crystal & symmetry & system & lab value & functional & result \\
\hline
CoZn$_2$Al$_6$ & #189 & - & - & HISS & calculated bandgap 0.00 eV \\
L21 TiCu$_2$Al & - & - & volume = 13.66 Å³/atom (diffraction) & DFT-PBEsol & atomic volume 13.2 Å³ per atom \\
MgPtCu2 & P4/mmm & - & - & PET-OMat-S (machine-learned potential) & atomic volume 14.0 Å³ per atom \\
Pb$_2$Mg$_2$S$_3$Se & #25 & - & - & DFT-PBEsol & frequency of the lowest Γ-point optical mode (negative values denote imaginary frequencies) -54.10 cm^-1 \\
WVGeSi$_3$ & #8 & - & - & SOGGA11 & E$_f$ -0.20 eV per atom \\
Ti$_3$WAl$_2$ & #164 & - & - & EAM (force field) & arithmetic mean of the Voigt and Reuss shear moduli 33.81 GPa; Young's modulus (Voigt–Reuss–Hill average) 92.64 GPa; elastic stiffness constant C$_{11}$ 186.7 GPa; elastic stiffness constant C$_{12}$ 93.33 GPa; elastic stiffness constant C$_{13}$ 75.71 GPa; elastic stiffness constant C$_{33}$ 207.3 GPa \\
Pd$_2$Se$_2$IBr$_3$ & #6 & constrained to the Pd$_2$Te$_2$IBr$_3$ lattice & - & r²SCAN+rVV10 & calculated minimum direct band gap 0.770 eV \\
Al$_4$As$_3$Sb & #38 & - & - & DFT-HSE06 & calculated minimum direct band gap 1.499 eV \\
TiSnPtSe$_6$ & #156 & +3.6% (0001) biaxial strain & - & r²SCAN+rVV10 & mean density of states in a window of roughly ±0.2 eV centred on E$_F$ 0.244 states/eV per atom; energy relative to the unstrained structure 25.77 meV/atom; average in-plane stress (tensile positive) 4.769 GPa \\
Na$_2$YLiI$_5$Br & #1 & - & - & DFT-PBEsol & electron effective mass 1.66 m₀ \\
HfNbC$_2$ & #166 & +3% (11$\bar{2}$0) biaxial strain & - & DFT (LDA) & atomic volume 11.9 Å³ per atom \\
KLiO & #216 & constrained to the LiAgO lattice & - & HISS & calculated bandgap 5.69 eV \\